* Ba3Lu(AsO4)3 (space group #161): hybrid DFT (HSE06) ΔE_f -2.37 eV/atom
* MgHf3B8 (space group P6/mmm), (0001) surface: DFT (r2SCAN) surface formation energy 3.64 J/m2
* NaTaN2 (space group #146): the RPA on formation and cohesion (on r2SCAN's orbitals) formation energy in the random phase approximation -0.87 eV/atom, RPA cohesive energy 5.53 eV/atom
* Co2Ni8Pt5 (space group #12): DFT (r2SCAN) bulk modulus B_0 208 GPa
* Hf3Ta2C5 (space group R-3m), (10-110) surface: DFT (r2SCAN) r2SCAN E_ads(NH3, molecular) -0.99 eV
* monoclinic GaAlO3: hybrid DFT (HSE06) theoretical minimum vertical gap between the valence and conduction bands 5.20 eV, theoretical band gap including spin-orbit coupling 5.14 eV; vs experimental value: GaAlO3 (alloy, R-3c): band gap 6.45 eV (film, XPS energy-loss onset)
* K3Ca12Bi4Se3Br9 (space group #155): DFT (r2SCAN) bulk modulus B_0 26 GPa
* CdCm2Se4 (space group #227): r2SCAN+rVV10 shear modulus G 17 GPa, Young's modulus 46 GPa
* Sr3PdO4 (space group #10): DFT (r2SCAN) shear modulus G 58 GPa, Young's modulus 145 GPa
* TaBe2C2 (space group #164): DFT (r2SCAN) ΔE_f -0.39 eV/atom
* Al3SbTe3 (space group #7): r2SCAN+rVV10 calculated density 4.47 g/cc, energy relative to competing phases -1 meV/atom, atomisation energy per atom 3.51 eV/atom
* Li4Sr3Ge2N6 (space group Cm): DFT (r2SCAN) ΔE_f -0.70 eV/atom
* SrTi2O5 (space group #55): DFT (r2SCAN) calculated density 4.37 g/cc, atomisation energy per atom 6.57 eV/atom
* Co4Ge3As (space group #2): DFT (r2SCAN) volume 13.0 Å3/atom
* CaAl2S4 (space group #70): PBEsol ΔSCF, scaled to measurement predicted lowest Ce³⁺ 4f → 5d excitation energy 3.04 eV
* ordered Ge0.5Si0.5 (space group #164), (10-13) facet: DFT (r2SCAN) (remark: may be polar) surface formation energy 1.35 J/m2